Calculated properties

Within DFT-PBEsol, the (010) surface of Bi2Sb2STe5 (Cm) (6.4 Å film) is found to have a work function of 4.58 eV. Within DFT-PBE, the (0001) surface of trigonal Te (P3121) (10.0 Å film) is found to have a work function of 4.48 eV. In experiments on Te (hexagonal, P3121), the work function is 4.95 eV. Within DFT-PBEsol, Cl incorporated on the Te sublattice (Cl_Te) (next to 2 Bi and 1 Sb) in a sheet of BiSbTe3 (on 1 of 12 sublattice sites) (remark: doubtful) is found to have a work function of 4.29 eV. The (100) face of D022 Al3Ti (3.8 Å thin film) was studied in RPBE, where its work function equals 4.17 eV. Within DFT-r2SCAN, the (10-11) face of Ni3S2 (R32) (8.1 Å thin film) is found to have a work function of 4.67 eV. Within PBEsol+SOC, a (111) surface slab of Cd3Mg (ca. 10 Å thick) is found to have a work function of 4.03 eV. The (010) face of InSe (Pnnm) (11.1 Å thin film) was studied in PW91, where its work function equals 4.20 eV. Experiment gives InSe (R3m) a work function of 4.5 eV ((001) face, XPS secondary-electron cutoff). A sheet of AlVSe2S2 (Pm) (1 layer) was studied in DFT (LDA) (remark: doubtful), where its work function equals 5.76 eV. A sheet of SnSTe (P3m1) (4 layers) was studied in r²SCAN+rVV10, where its work function equals 5.06 eV. The (010) face of GeO4Ru (Cmmm) (6.3 Å thin film) was studied in DFT-PBE (remark: doubtful), where its work function equals 6.16 eV. The (111) face of fcc Ag (18.7 Å thin film) was studied in PBE+D3, where its work function equals 4.44 eV. In the lab, it shows a work function of 4.56 eV (fcc, single crystal, (111) face). Within DFT (LDA), the (010) surface of FeNiB (Ima2) (7.5 Å film) is found to have a work function of 3.82 eV. Within DFT-PBE, the (110) surface of AgCuNiSn (F-43m) (6.6 Å film) is found to have a work function of 4.57 eV. The (11-20) face of CMoNZr (P3m1) (7.5 Å thin film) was studied in DFT (LDA), where its work function equals 3.97 eV. The (111) face of alpha-W (7.3 Å thin film) was studied in DFT-PBE, where its work function equals 3.85 eV. Experiment gives it a work function of 4.47 eV (bcc, single crystal, (111) face, field emission retarding potential). The (110) face of C3HfNbTa (I4mm) (4.5 Å thin film) was studied in DFT-PBEsol, where its work function equals 3.31 eV. The (001) face of NbSi6V2 (C222) (19.3 Å thin film) was studied in DFT-PBE, where its work function equals 4.23 eV. The (100) surface of marcasite-type RuAs2 (Pnnm) (10.9 Å film) was studied in DFT-PBEsol, where its work function equals 4.80 eV. The (010) face of CoPW (Pnma) (7.5 Å thin film) was studied in DFT-PBE, where its work function equals 4.81 eV. Within DFT-PBE, the (10-10) face of PbSi (P6_3mc) (11.5 Å thin film) is found to have a work function of 4.46 eV. The (001) face of NbPS (Immm) (6.0 Å thin film) was studied in r²SCAN+rVV10, where its work function equals 5.06 eV. The (010) face of Cu5Ni (Cmmm) (10.6 Å thin film) was studied in DFT-PBEsol, where its work function equals 4.75 eV. Within RPBE, the (111) surface of L12 TiZn3 (Pm-3m) (4.5 Å film) is found to have a work function of 3.41 eV. A (110) surface slab of HfZnZr (t ≈ 9 Å, outermost Zn atoms replaced with Ag) was studied in DFT (LDA), where its work function equals 4.30 eV. Within DFT-r2SCAN, the (100) surface of HfTiGeSi3 (C2) (4.3 Å film) is found to have a work function of 4.13 eV. The (111) face of L12 Ag3Au (Pm-3m) (7.2 Å thin film) was studied in PW91, where its work function equals 4.74 eV. The (100) face of B2Ru (Pmmn) (8.5 Å thin film) was studied in DFT-PBEsol, where its work function equals 5.11 eV. Within DFT (LDA), the (0001) surface of Pd2In3 (P-3m1) (16.9 Å film) is found to have a work function of 4.42 eV. A two-dimensional crystal of ClHfSb (P3m1) (3 monolayers) was studied in rSCAN (remark: doubtful), where its work function equals 4.04 eV. The (11-20) face of AlBi2O6Ti (R-3) (8.3 Å thin film) was studied in DFT-r2SCAN, where its work function equals 4.18 eV. The (11-20) surface of hcp Rh (P63/mmc) (5.5 Å film) was studied in rev-vdW-DF2, where its work function equals 4.51 eV. In experiments on Rh (Fm-3m), the work function is 4.98 eV (thermionic emission). The (010) face of Al6NiPt2Ru3 (Cmmm) (6.4 Å thin film) was studied in DFT-PBEsol, where its work function equals 4.88 eV.